Calculated properties

Calculations on BrInTe (No. 14) with r2SCAN meta-GGA yield an electronic contribution to the dielectric constant of 5.82.
Calculations on CaGa<sub>2</sub>P<sub>2</sub> (No. 194) with r2SCAN+rVV10 yield a m<sub>h</sub>* along the heaviest direction of 0.38 m_e, a VB1–VB2 splitting at the VBM of 1.46 eV, a closest approach in energy of the next band to the lowest conduction band in the vicinity of the CBM of 0.00 eV, a minimum energy spacing between the highest and second-highest valence bands near the band edge of 1.36 eV, an averaged effective mass of the heavier carrier type (electron or hole) of 0.35 m_e and a contrast in directionality between electrons and holes of 25.1.
Calculations on HgCdV4O12 (P-1) with r2SCAN meta-GGA yield a mean atomic volume of 12.0 Å^3/atom.
With r2SCAN+rVV10, we obtain for LuIn11P12S48 (P2) (spin polarization neglected) a ρ<sub>calc</sub> of 3.20 g/cm3 and a cohesion energy of 3.64 eV per atom.
Calculations on GaNi<sub>3</sub>Te<sub>2</sub> (No. 194) with r2SCAN+rVV10 yield a ħω_p (largest principal component) of 4.79 eV and an average basal-plane plasma frequency ω<sub>pl</sub> of 4.79 eV.
Calculations on CoNbO<sub>6</sub>Sr<sub>2</sub> (No. 225) with r2SCAN+U yield a calculated lowest direct bandgap of 2.46 eV.
Calculations on Co<sub>3</sub>Li<sub>2</sub>O<sub>6</sub> (No. 12) (element: Li) with harmonic phonons (r2SCAN+U, with PBEsol+U's Born charges) yield an RMS displacement of Li along one axis at 0 K (r2SCAN+U) of 0.0917 Å and an RMS displacement of Li along one axis at 298 K (r2SCAN+U) of 0.126 Å.
Calculations on Ba<sub>3</sub>Pd<sub>2</sub> (No. 166) with PBEsol with the coupling to phonons yield a Sommerfeld coefficient of 5.18 mJ/(mol K²).
Calculations on MgNNa (No. 129) with HSE06 hybrid DFT yield a calculated lowest direct bandgap of 1.78 eV.
With a thermal average over PBEsol's bands (fitted to HSE06's), we obtain for AgKO (No. 139) (carriers: holes) a m*<sub>h</sub>,cond (HSE06 bands) of 3.846 m_e.
Calculations on AgAl<sub>5</sub>Li<sub>2</sub> (No. 123) with r2SCAN meta-GGA yield a phonon-limited resistivity along the most conductive direction at 300 K of 5.15 μΩ cm, a maximum-to-minimum directional resistivity ratio of 3.82, a phonon contribution to the resistivity at 77 K (Ziman formula, r2SCAN meta-GGA) of 0.72 μΩ cm, a phonon-limited temperature coefficient of resistivity α (r2SCAN, 300 K) of 0.395 % per K, a τ<sub>Drude</sub> (300 K, r2SCAN) of 13.2 fs and a plasma energy ħω_p (r2SCAN) of 7.38 eV.
Calculations on AcO<sub>4</sub>P (No. 88) with HSE06 hybrid DFT yield a calculated E<sub>g</sub> of 7.41 eV.
With DFT (PBEsol), we obtain for CMg<sub>2</sub>Mo<sub>3</sub> (No. 213) a mean atomic volume of 14.1 Å^3/atom.
When Cs2PbCl6 (Fm-3m) is measured, the volume is 31.57 Å³/atom (diffraction). Calculations on Cs2PbCl6 (Fm-3m) with r2SCAN+rVV10 yield a mean atomic volume of 30.9 Å^3/atom.
With r2SCAN+rVV10, we obtain for As<sub>2</sub>MoTe<sub>2</sub> (No. 156) a net magnetic moment μ of 0.00 Bohr magnetons per atom.
Calculations on GaTa<sub>2</sub>V<sub>3</sub> (No. 194) with r2SCAN meta-GGA yield a ρ<sub>calc</sub> of 10.86 g/cm3, an E<sub>compound</sub> − E<sub>competing</sub> phases of 21 meV/atom, a cohesion energy of 5.66 eV per atom and a N(E<sub>F</sub>) of 1.12 per eV per atom.